{"formula": "CrFeRhGe", "sg": "F-43m", "xc": "mBEEF", "cell volume per atom [A^3/atom]": 12.5}
{"formula": "ScBiH2ClI3", "sg": "P3m1", "xc": "r2SCAN+D3(BJ)", "cell volume per atom [A^3/atom]": 24.2}
{"formula": "KMnBiCl6", "sg": "P312", "case": "spins ferromagnetic", "xc": "PBEsol", "cell volume per atom [A^3/atom]": 29.9}
{"formula": "Pb5Bi2O2", "sg": "P4/mmm", "xc": "SCAN", "cell volume per atom [A^3/atom]": 26.6}
{"formula": "Ba3SnBr2", "sg": "Immm", "xc": "r²SCAN", "cell volume per atom [A^3/atom]": 41.8}
{"formula": "H4MnAs3NS6", "sg": "R3", "case": "+1.5% biaxial strain in the (0001) plane", "xc": "PET-OMat-S (machine-learned potential)", "cell volume per atom [A^3/atom]": 18.9, "experiment": "unstrained H4MnAs3NS6 (R3): volume 17.63 Å³/atom (93 K, diffraction)"}
{"formula": "ZrMo2S8", "sg": "P-3m1", "xc": "rev-vdW-DF2", "cell volume per atom [A^3/atom]": 25.0}
{"formula": "ZrNbMo2Cr4C4", "sg": "I4mm", "case": "at 7.5 GPa", "xc": "r2SCAN+SOC", "cell volume per atom [A^3/atom]": 11.2}